First-principles data

- Mg<sub>2</sub>CaAs<sub>2</sub> (P-3m1): r²SCAN V/N 23.3 Å3/atom; vs lab value: volume = 23.26 Å³/atom (diffraction)
- melilite-type Be<sub>2</sub>Er<sub>2</sub>GeO<sub>7</sub>: r²SCANh V/N 10.6 Å3/atom; vs lab value: volume = 10.86 Å³/atom (diffraction)